formula & symmetry & case & lab value & theory & remark & result \\
\hline
GeSi$_5$C$_5$Sn & R3 & -1% biaxial strain in the (0001) plane & - & PBEsol & doubtful & mean electron effective mass 0.33 electron masses \\
SrSi$_2$ & Pnma & - & SrSi2 (P4332): Debye temperature 380 K (polycrystal, from elastic constants, quoted from Hashimoto et al.) & PET-MAD-S 1.6 (machine-learned potential) & - & shear modulus (Hill average) 23.79 GPa; Young's modulus (Hill average) 59.47 GPa; Poisson's ratio (Hill average) 0.250; longitudinal speed of sound in a polycrystal 4.807 km/s; transverse speed of sound in a polycrystal 2.776 km/s; elastic Debye temperature 310.6 K \\
HfCd$_2$ & P6$_3$/mmc & +1% biaxial strain in the (0001) plane & - & PBE & - & density of states within about 0.4 eV of the Fermi level 0.964 states/eV per atom; energy relative to the unstrained cell 2.518 meV/atom; mean in-plane stress, positive in tension 1.559 GPa \\
HgAl$_2$S$_4$ & I-4 & at 2 GPa & - & PBEsol & - & hole mass (harmonic mean over directions) 0.478 m_e \\
Ag$_3$Cu$_3$Al$_2$ & Pm & - & - & LDA & - & volume 14 Å³ per atom \\
hexagonal-diamond Ge & P6$_3$/mmc & +1.5% biaxial strain in the (0001) plane & Ge (P63/mmc): a = 3.986, c = 6.577 Å (nanostructure, synchrotron X-ray diffraction); unstrained Ge (cubic, Fd-3m): density 5.323 g/cm³ (298 K) & PBEsol & - & lattice constant a 4.068 Å; lattice constant c 6.571 Å; density 5.123 g/cm³; mean distance to the nearest neighbour 2.479 Å; shortest distance from Ge to its first shell of neighbours 2.479 Å; longest distance from Ge to its first shell of neighbours 2.483 Å \\
V2NbCN2 & Pm & - & - & MACE-MPA-0 (machine-learned potential) & - & bulk modulus 270 GPa \\
hexagonal La2O3 & P-3m1 & -0.75% biaxial strain in the (10-10) plane & unstrained La2O3 (hexagonal, P-3m1): a = 3.937, c = 6.13 Å, density 6.51 g/cm³ (X-ray) & PBEsol & - & lattice constant c 5.991 Å; density 6.832 g/cm³; mean distance to the nearest neighbour 2.412 Å; shortest distance from La to its first shell of neighbours 2.347 Å; longest distance from La to its first shell of neighbours 2.728 Å; strain normal to the (10-10) plane 0.869 % \\
Hg2Sb2Te5 & P-3m1 & P-3m1 order with 29% unlike pairs & - & PET-MAD-S 1.6 (machine-learned potential) & - & volume 31 Å³ per atom \\
TaNbO$_5$ & Pmc2$_1$ & - & - & PET-OMAD-S (machine-learned potential) & - & volume 18 Å³ per atom \\
inverse perovskite La$_3$InN & - & -2% biaxial strain in the (001) plane & - & r2SCAN & - & lowest optical phonon at the zone centre (negative if imaginary) 78.87 cm⁻¹ \\
SrMg$_2$Bi$_2$ & P-3m1 & on the lattice of CaMg2Bi2 & - & PBEsol & - & elastic constant C33 71.42 GPa; elastic constant C44 30.78 GPa; Poisson's ratio (Hill average) 0.264; longitudinal speed of sound in a polycrystal 3.624 km/s; transverse speed of sound in a polycrystal 2.051 km/s; elastic Debye temperature 219.9 K \\
CaCd$_2$ZnO$_4$ & Pm & +3.6% shear strain between [010] and [001] & - & HSE06@PBE & - & calculated band gap 2.0 eV \\
HfTiI8 & P2 & - & - & PBE+D3(BJ) & - & calculated smallest direct gap 1.101 eV \\
Fe$_4$CoPdNi$_2$ & Amm2 & +4.5% biaxial strain in the (001) plane & - & PBEsol & - & volume 12 Å³ per atom \\
monoclinic LaNbO$_4$ & - & - & band gap 4.35 eV (monoclinic fergusonite, powder, UV-vis diffuse reflectance) & HSE06@PBE & - & calculated smallest direct gap 5.791 eV \\
LiCo$_2$S$_2$O$_2$ & Cm & +1.6% biaxial strain in the (001) plane & - & PET-OMat-S (machine-learned potential) & - & volume 13 Å³ per atom \\
KSrHfBiO$_6$ & F-43m & - & - & SevenNet-0 (machine-learned potential) & - & volume 15 Å³ per atom \\
VZrSe4 & - & sheet, +1.2% biaxial strain in its plane & - & MACE-MPA-0 (machine-learned potential) & - & energy relative to the unstrained cell 2.132 meV/atom; mean in-plane stress, positive in tension 0.731 N/m \\
NiAs-type TiTe & - & - & - & PBE & - & density of states within about 0.2 eV of the Fermi level 0.717 states/eV per atom \\
TiPt2Pd & P4mm & - & - & PBE & - & mean Fermi velocity 3.981 10⁵ m/s; spin polarisation near the Fermi level -0.67 %; largest spin moment on one atom 0.296 μB \\
ordered W$_{0.5}$Mo$_{0.5}$O$_2$ & P2/c & - & - & MACE-MPA-0 (machine-learned potential) & doubtful: it relaxed to a cell whose proportions differ from the given one's by over 8%; without LO-TO splitting & highest zone-center phonon frequency 665 cm⁻¹ \\
HfNbGe$_2$ & R-3m & - & - & PET-OMat-S (machine-learned potential) & - & elastic constant C44 91.30 GPa; Poisson's ratio (Hill average) 0.369; longitudinal speed of sound in a polycrystal 4.499 km/s; transverse speed of sound in a polycrystal 2.053 km/s; elastic Debye temperature 257.5 K \\
AgO$_4$I & I-42m & - & - & PBE+D3(BJ) & doubtful & lattice constant c 7.112 Å; mean distance to the nearest neighbour 1.912 Å \\